DFT results

Ta₄GeP in P4/mcc | DFT-r2SCAN | net magnetic moment μ: 0.0 μB per atom
LiLaSiS₄ in Ama2, wavelength: 2090 | at 2090 nm, r2SCAN carried to HSE06's gap by Miller's rule | maximum phase-matched d_eff at 2090 nm: 6.01 pm/V | d_eff²/n³ for phase-matched SHG at 2090 nm: 3.32 pm²/V² | powder SHG coefficient at 2090 nm: 5.96 pm/V | maximum SHG coefficient d for parallel pump and harmonic polarizations at 2090 nm: 9.45 pm/V
RbAlSiTe₄ in P4/nbm | r2SCAN+rVV10 | mean refractive index change per unit pressure: 115.18 10⁻³ per GPa | maximum stress-optic coefficient: 117.73 per TPa | max. AOFM for longitudinal acoustic waves: 428.51 10⁻¹⁵ s³/kg | highest value of the Brillouin figure n⁷p²/(ρv): 3529 10⁻⁹ m² s/kg
LiBaAs in P63/mmc | r2SCAN+rVV10 | calculated Kane energy EP of the lowest direct interband transition: 3.23 eV
CuSiPS in Pca2₁, temperature: 300, bands: hse06, carriers: holes, doping: 19 | AMSET (r2SCAN's bands fitted to HSE06's, with spin-orbit coupling) | AMSET-calculated p-type mobility at 300 K along the axis with the second-highest mobility: 154 cm² V⁻¹ s⁻¹ | polar optical phonon (POP) fraction of intrinsic hole scattering at 300 K: 88 % | polar optical phonon scattering rate of holes in the pure crystal at 300 K: 9.0 per ps | AMSET-predicted Seebeck coefficient α at nh = 10¹⁹ cm⁻³ and T = 300 K: 311 μV K⁻¹
HfZr₂Au in P4₂/mmc | phonons alone in PBEsol, at 300 K | electron mean free path at 300 K: 3.1 nm
Li4MoPdSi2 in R3m | DFT-r2SCAN | net magnetic moment μ: 0.0 μB per atom
cubic perovskite BaNbO3 in Pm-3m | DFT-PBEsol | mean atomic volume: 14 Å^3/atom [measured: volume = 13.18 Å³/atom (diffraction)]
LiLuO₂ in Pnma | DFT-r2SCAN | static k value: 14
rocksalt scandium monoselenide in Fm3̄m | DFT-r2SCAN | ρ(300 K): 67 uOhm cm
Pb₂(SeO₃)F₂ in Cm | r2SCAN+rVV10 | formation energy per atom: -1.7 eV atom⁻¹
Pb₆(Te₂O₆)(TeO₃)₂Br₄ in C2/m | r2SCAN+rVV10 | calculated band gap: 3.0 eV
Bi2InAlSe6 in P3m1 | optB86b-vdW | net magnetic moment μ: 0.0 μB per atom
YGeB in I4₁md, element: Ge | PBEsol, harmonic | lowest non-acoustic phonon frequency at Γ using the PBEsol functional (negative values denote imaginary modes): 128 cm^-1 | highest Γ-point phonon frequency without LO-TO splitting (PBEsol): 595 cm^-1 | lowest cell-doubling zone-boundary phonon frequency from PBEsol (imaginary frequencies given as negative): 77 cm^-1 | GGA-PBEsol frequency of the leading phonon instability (negative, 0 if absent): 0 cm^-1 | PBEsol highest phonon frequency ω_max: 595 cm^-1 | ⟨ωph⟩ from PBEsol: 274 cm^-1
NiCuSb2 in P-3m1 | DFT-r2SCAN | formation energy per atom: -0.1 eV atom⁻¹
Cs₂PdAuI₅ in Pmm2 | r2SCAN+rVV10 | mean atomic volume: 40 Å^3/atom
PdPt₂In₆ in P3̄m1 | DFT-r2SCAN | net magnetic moment μ: 0.0 μB per atom
SrAu₂Si₂ in I4/mmm | DFT-PBEsol | electrical resistivity of a square nanowire 8 nm wide at 300 K: 25.6 uOhm cm
SrAl2As2 in P63/mmc | r2SCAN+rVV10 | mean atomic volume: 25 Å^3/atom
Li₂Cu₂CoO₅ in C2/m | r2SCAN+U | crystal density: 5.49 g cm⁻³ | energy relative to the most stable decomposition products: 80 meV atom⁻¹ | DOS at EF: 0.22 per eV per atom
dilithium cyanamide in I4/mmm | rev-vdW-DF2 | net magnetic moment μ: 0.0 μB per atom
Ba₂CaBiP in P6̄m2 | DFT-r2SCAN | calculated band gap: 0.7 eV
NbCl4 in C2/m | r2SCAN+D4 | crystal density: 3.11 g cm⁻³ | energy relative to the most stable decomposition products: -15 meV atom⁻¹ [measured: density = 3.2 g/cm³ (monoclinic, 298 K)]
monocalcium silicate-walstromite | DFT-r2SCAN | mean atomic volume: 13 Å^3/atom [measured: volume = 13.36 Å³/atom (diffraction)]
Ca₂NiIrN₂ in I4/mmm | r2SCAN+rVV10, from the optical spectrum | intraband plasma energy ħω_p: 5.03 eV
AcScO₃ in Pnma | DFT-r2SCAN | net magnetic moment μ: 0.0 μB per atom
Na₂LuScO₄ in R3̄m, temperature: 300 | Boltzmann equation in PET-MAD (on a structure that the potential relaxed and DFT didn't) | orientationally averaged κph at T = 300 K from the BTE with MLIP force constants: 7.80 W/(m·K) | lattice thermal conductivity along the most conductive direction at 300 K from the Boltzmann transport equation with a machine-learned potential: 10.50 W/(m·K) | lowest directional lattice thermal conductivity at 300 K from the Boltzmann transport equation with a machine-learning interatomic potential: 2.20 W/(m·K) | max/min LTC anisotropy at 300 K (MLIP-BTE): 4.71 | average isotopically pure lattice thermal conductivity at 300 K (BTE, machine-learning potential): 7.80 W/(m·K) | average phonon linewidth-to-frequency ratio at 300 K from the Boltzmann transport equation with a machine-learned interatomic potential: 2.3 %
CsAu(OH)₂ in C2 | DFT-r2SCAN | formation energy per atom: -1.0 eV atom⁻¹
AgAsS2 in R-3 | r2SCAN+rVV10 | calculated band gap: 1.5 eV [measured: AgAsS2 (phase not stated): band gap = 2.08 eV (295 K, indirect, polarization perpendicular to crystal axis, indirect absorption edge)]
Li2Sb in P-62m, wavelength: 555, thickness: 10 | PBEsol, for the best-conducting or the mean polarisation (remark: above a zero of ε1 at 2.64 eV that is too damped to count) | Epl of the lowest plasmon mode (best-conducting or average polarization): 12.98 eV
Sc₂PbC in P6₃/mmc | linear response in r2SCAN | electron-phonon coupling constant λ (r2SCAN): 0.34
lanthanum dititanate in P2₁ | DFT-r2SCAN | net magnetic moment μ: 0.0 μB per atom